Computed values

PET-OMAD-S (machine-learned potential) gives MgYGa (P6̄2m, hexagonal) a formation energy per atom of -0.54 eV per atom.
r2SCANh gives the (100) surface plane of HfSi₄C₅ (I4̄, tetragonal) (7.1 Å film) (remark: doubtful: the step to a band edge, which was taken from another method's bands, may not hold here) an ionization potential of 5.41 eV.
PBE predicts that KLiTiN2 (P-4m2) has a lattice parameter a of 3.557 Å, a c lattice constant of 6.119 Å, a mass per unit volume of 2.614 g/cm³, an average nearest-neighbour interatomic distance of 2.146 Å and an average nearest-neighbor distance around Ti (CN = 4) of 1.975 Å.
PBE gives half-Heusler MnNiAs a density of states within about 0.2 eV of the Fermi energy of 0.278 states/eV per atom, a mean Fermi velocity ⟨v_F⟩ of 6.420 10⁵ m/s, a DOS spin polarization near E_F of 99.28 % and a maximum site-projected spin moment of 3.510 μ_B.
PBE0@PBE gives the (010) surface plane of Ba₂LaSbO₆ (C2/m, monoclinic) (6.1 Å film) an electron affinity χ of 1.91 eV.
PET-OMAD-S (machine-learned potential) gives a W atom occupying a Ti lattice site (WTi) in TiTaAl₆ (P4/mmm, tetragonal) (under +1% of biaxial strain in the (001) plane, 1 in 4) a ΔE_sub of 1.04 eV.
As measured, undoped BAs (cubic (zinc blende), F-43m) has a band gap of 1.82 eV (single crystal, 300 K, UV-visible absorption). rSCAN predicts that Sn substituting for As in cubic BAs (F-43m) (1 in 16) (remark: doubtful: the k-points may have missed a band edge, or a crossing of bands) has a computed widest gap in the density of states around E_F of 1.297 eV.
Experimentally, bulk CdCl2 (R-3m) has a band gap of 6.4 eV (single crystal, near-normal-incidence reflectance). PBEsol+D3 gives a two-dimensional crystal of cadmium chloride (R3̄m, rhombohedral) (2 layers) a computed E_gap of 3.92 eV.
HSE06 predicts that the (001) surface plane of iron pyrite (FeS₂) (10.6 Å film) (remark: doubtful) has an electron affinity χ of 4.00 eV.
PBE predicts that Cs5KZnSe4 (Cc) has an average nearest-neighbor distance around K (CN = 9) of 3.755 Å and an average nearest-neighbor distance around Cs (CN = 9) of 3.868 Å.
PBE+D3(BJ) gives Ga₂BAs₃ (P3m1, trigonal) (remark: doubtful: it includes the strain energy of another functional's geometry) a formation energy per atom of -0.03 eV per atom.
PET-OMat-S (machine-learned potential) predicts that WSiC₂ (P6₃mc, hexagonal) has a formation energy per atom of 0.30 eV per atom.
PBE predicts that K substituting for Ba in BaSr (Pm-3m) (1 in 16) has a lattice parameter a of 4.909 Å, a ⟨d⟩ from the doped site to its 8 NNs of 4.256 Å and a change in average atomic volume of 0.349 %.
PBE gives SiSn (F4̄3m, cubic) a mean atomic volume of 28.3 Å³/atom.
vdW-DF-C09 gives a (100) surface slab of Ba₂SnPbO₆ (about 9 Å thick) a computed E_gap of 0.33 eV.
PET-OMat-S (machine-learned potential) predicts that the (010) surface plane of TiCrO₄ (Cmmm, orthorhombic) (9.7 Å film) has an E_surf of 0.48 J m⁻².
PBE predicts that the (111) surface plane of cesium tin(IV) iodide (Fm3̄m, cubic) (13.9 Å film) has an average nearest-neighbour interatomic distance of 3.178 Å, a slab thickness between the outermost nuclei of 10.32 Å and a smallest interatomic separation of 2.898 Å.
mBJ gives CaMg₃H₈ (Immm, orthorhombic) a computed widest gap in the density of states around E_F of 4.676 eV and a computed ε(lowest unoccupied) − ε(highest occupied) of 4.676 eV.
HSE06@PBE predicts that a (001) surface slab of magnesium metasilicate (about 7 Å thick, with S for the outermost O) has an ionization potential of 6.76 eV.
PBE predicts that a Mn atom occupying a Co lattice site (MnCo) (4-fold site) in Sr₂Co₂O₅ (P4/mmm, tetragonal) (12.5% Mn) has a density of states within about 0.4 eV of the Fermi energy of 0.528 states/eV per atom, a DOS spin polarization near E_F of -70.25 %, a net spin magnetic moment per cell of 22.98 μ_B and a maximum site-projected spin moment of 3.454 μ_B.
PBE gives the (100) surface plane of Si₅C₃Ge₂ (C2, monoclinic) (3.8 Å film) a work function of 4.86 eV.
In experiments on InPS4 (I-4), a = 5.59 Å (tetragonal). PBEsol gives InPS4 (I-4) a lattice parameter a of 5.649 Å and a c lattice constant of 8.962 Å.
PBE gives a S atom occupying an O lattice site (SO) in LaZnSbO (P4/nmm, tetragonal) (1 in 8) a lattice parameter a of 4.306 Å, a c lattice constant of 9.652 Å, a ⟨d⟩ from the doped site to its 4 NNs of 2.682 Å and a change in average atomic volume of 2.906 %.
In the lab, bulk SiO2 (amorphous, fused silica) shows a band gap of 9.0 eV (298 K). PBE gives the (110) surface plane of orthorhombic tridymite (silica) (C222₁, orthorhombic) (4.4 Å film) a computed E_gap of 5.37 eV.